1. Bi2O3 (R-3c): DFT (r2SCAN) non-SOC r2SCAN band gap 2.60 eV [observed: Bi2O3 (P21/c): band gap 2.8 eV (approximate)]
2. SnInTe3 (P-31m): DFT (r2SCAN) non-SOC r2SCAN band gap 0.47 eV
3. Al4La17Si9N33 (F-43m): DFT (r2SCAN) non-SOC r2SCAN band gap 2.15 eV
4. Bi2OS2 (Ibam): DFT (r2SCAN) non-SOC r2SCAN band gap 1.56 eV [observed: Bi2OS2 (P4/nmm): optical gap 0.99 eV (from a Tauc plot that assumes a direct transition, at an unstated temperature, by diffuse reflectance, on a powder)]
5. CeCa3Na2Se6 (C2/m): DFT (r2SCAN) non-SOC r2SCAN band gap 1.04 eV
6. Sr4SiAs4 (P-43n): DFT (r2SCAN) non-SOC r2SCAN band gap 1.44 eV
7. gallium orthoniobate (I41md): DFT (r2SCAN) non-SOC r2SCAN band gap 2.38 eV
8. Cu2TlAsCl6 (R-3): DFT (r2SCAN) non-SOC r2SCAN band gap 1.93 eV
9. Sr3P2S8 (P-3m1): DFT (r2SCAN) non-SOC r2SCAN band gap 2.02 eV
10. Ti3La4O12 (P-1): DFT (r2SCAN) non-SOC r2SCAN band gap 2.30 eV [observed: Ti3La4O12 (R-3): band gap 3.95 eV (powder, diffuse reflectance onset)]
11. SnHf3Sr4O12 (P-1): DFT (r2SCAN) non-SOC r2SCAN band gap 4.94 eV
12. Al2BaSiS6 (P1): DFT (r2SCAN) non-SOC r2SCAN band gap 3.26 eV